Computed values

GaO (P6_3/mmc, hexagonal) | DD-r2SCANH with spin-orbit coupling | theoretical band gap 2.74 eV
La3Pt2 (R-3, rhombohedral) | r2SCAN | density 9.58 g/cm³ | energy above competing phases 11 meV/atom | cohesive energy 5.68 eV/atom | states at Fermi level 0.89 per eV per atom
La2BC (C2/m) | r2SCAN (remark: the magnetic order is undecided) | largest atomic moment 0.03 μB | magnetisation 0.02 T | size of the spin polarisation at Fermi level 0.00 %
ReOsGaSi2 (I4mm, tetragonal) | r2SCAN | formation energy -0.30 eV/atom
Ti2NbC2 (C2/c, monoclinic), (10-1) surface | r2SCAN | work function 3.84 eV
CaPtTeO6 (P312, trigonal) | r2SCAN+rVV10 | volume 12.9 Å³/atom
Ag2MoO4 (Pnnm, orthorhombic) | r2SCAN+rVV10 | theoretical band gap 1.43 eV [observed: Ag2MoO4 (Fd-3m): optical gap = 3.38 eV (the highest of five samples, the lowest being 3.30 eV, at an unstated temperature, by diffuse reflectance, on a powder)]
CaCu5-type ThFe5, (21-31) surface | r2SCAN | surface energy 2.06 J/m2
V2O5·H2O (P1, triclinic) | r2SCAN+D4 | bulk modulus 48 GPa
Pd2AlBi (P4/nmm, tetragonal), (001) surface | r2SCAN | work function 4.13 eV
TcPd6Au (C2/m, monoclinic), (31-2) surface | RPBE | adsorption energy of OH by RPBE -0.33 eV
MgV4O10 (P-1) | r2SCAN+U (remark: the magnetic order is undecided) | magnetic moment 0.13 μB/atom
Sr2ScTaSi2O10 (P-1, triclinic) | HSE06 | formation energy -3.20 eV/atom
AgHgCdTe3 (C2/m), (010) surface | r2SCAN+rVV10 | surface energy 0.31 J/m2
Zn2Ni3O8 (R-3m, rhombohedral) | r2SCAN+U | density 5.62 g/cm³ | energy above competing phases 202 meV/atom
KGeTaO5 (P2_1/c, monoclinic) | r2SCAN | shear modulus 49 GPa | Young's modulus 119 GPa
PrMgNi4 (F-43m, cubic) | r2SCAN (remark: 4f moments left out; the magnetic order is undecided) | magnetic moment 0.11 μB/atom
CuIn23Sb8S48 (Pm), (101) surface | r2SCAN | surface energy 0.17 J/m2
BaPd (Cmcm, orthorhombic) | PBEsol | density 7.00 g/cm³ | states at Fermi level 0.19 per eV per atom
Ba2SrNiNb2O9 (P-3m1) | r2SCAN | density 6.26 g/cm³ | energy above competing phases 5 meV/atom | cohesive energy 6.22 eV/atom
HfRuTe4 (Pnma) | HSE06 | theoretical band gap 0.09 eV
CuAu-ordered CuInS2 | the study of doping limits (r2SCAN, against HSE06's band edges) | n-type doping limit below the conduction-band bottom -0.30 eV | p-type doping limit above the valence-band top -0.15 eV
CsAcTi2O6 (Pm-3m, cubic), (310) surface | r2SCAN+rVV10 | surface energy 1.03 J/m2
TiCoRh2 (P4/mmm, tetragonal), (110) surface | r2SCAN | surface energy 2.52 J/m2